Lattice constant a, by material and method

### pyrite-type OsSe2
| source | value | notes |
|---|---|---|
| DFT (PBEsol) | 5.943 Å | calculated |
| r2SCAN meta-GGA | 5.98 Å | calculated |
| DFT-LDA | 5.904 Å | calculated |
| PBE0 | 5.941 Å | calculated |
| DFT (PBE) | 6.011 Å | calculated |
| experiment | 5.93 Å | C2 (pyrite type) |

### UCu5 (F-43m)
| source | value | notes |
|---|---|---|
| r2SCAN meta-GGA | 6.955 Å | calculated |
| DFT (PBEsol) | 6.909 Å | calculated |
| experiment | 7.038 Å | AuBe5 type |

### Cu2Se (F-43m)
| source | value | notes |
|---|---|---|
| DFT (PBE) | 5.818 Å | calculated |
| experiment | 5.84 Å | cubic F-43m |

### L10 PdZn (P4/mmm)
| source | value | notes |
|---|---|---|
| DFT (PBE) | 2.912 Å | calculated |
| DFT (PBEsol) | 2.865 Å | calculated |
| experiment | 2.899 Å | diffraction |

### CsSbF6 (R-3)
| source | value | notes |
|---|---|---|
| DFT (PBE) | 8.154 Å | calculated |
| DFT (PBEsol) | 7.919 Å | calculated |
| DFT-LDA | 7.568 Å | calculated |
| experiment | 7.904 Å | single crystal, single-crystal X-ray diffraction |

### Os2Si3 (P-4c2)
| source | value | notes |
|---|---|---|
| DFT (PBEsol) | 5.611 Å | calculated |
| experiment | 5.576 Å | diffraction |

### Cs2KRhF6 (Fm-3m)
| source | value | notes |
|---|---|---|
| r2SCAN meta-GGA | 9.062 Å | calculated |
| HSE06 hybrid DFT | 9.138 Å | calculated |
| experiment | 9.049 Å | elpasolite, powder |

### Sr3MgNb2O9 (P-3m1)
| source | value | notes |
|---|---|---|
| DFT (PBE) | 5.705 Å | calculated |
| experiment | 5.638 Å | hexagonal perovskite, ceramic, 298 K |